DFT results

DFT (LDA) run on CdCl2 (R-3m, #166), 2D sheet, 3-layer stack finished: calculated band gap = 3.68 eV [experiment: bulk CdCl2 (R-3m): band gap = 6.4 eV (single crystal, near-normal-incidence reflectance)]
BLYP run on Ru2Al3 (I4/mmm, #139), (001) surface plane, 7.1-Å-thick slab finished: calculated band gap = 0.00 eV
DFT-PBEsol run on Tl2WCl6 (Fm-3m, #225), (110) surface plane, 10.7-Å-thick slab finished: calculated band gap = 0.00 eV
GLLB-SC run on SiGe (Ama2), (100) surface, 5.9 Å film, hydrogen-capped finished: calculated band gap = 2.21 eV [experiment: Si0.5Ge0.5 (alloy, amorphous): optical gap = 1.43 eV (film, hydrogenated a-Si,Ge:H, about 50 at.% Ge, magnetron sputtered, Tauc plot)]
DFT-PBEsol run on Hf2Zr2S5Se3, sheet finished: calculated band gap = 0.54 eV
DFT (LDA) run on BaCuO3 (P6_3/mmc, #194) finished: calculated band gap = 0.00 eV
DFT (r2SCAN) run on Ba2Sr3Ta2Nb2O15 (P3m1, #156) finished: calculated band gap = 3.67 eV
hybrid DFT (HSE06) run on 4H-SiC finished: calculated band gap = 3.19 eV [experiment: band gap = 3.3 eV (4H, indirect)]
hybrid DFT (HSE06) run on brookite (TiO2), (010) surface plane, 13.9-Å-thick slab finished: calculated band gap = 3.71 eV [experiment: bulk TiO2 (brookite, Pbca): band gap = 3.2 eV (direct)]
SCAN run on Li2NbO2 (P-3m1) finished: calculated band gap = 0.00 eV
DFT-PBEsol run on IrPtGeSi (Pmn2_1, #31), (010) surface plane, 11.0-Å-thick slab finished: calculated band gap = 0.00 eV
HSE06@PBE run on Ga2SeS (P-3m1), sheet, 3 layers finished: calculated band gap = 2.37 eV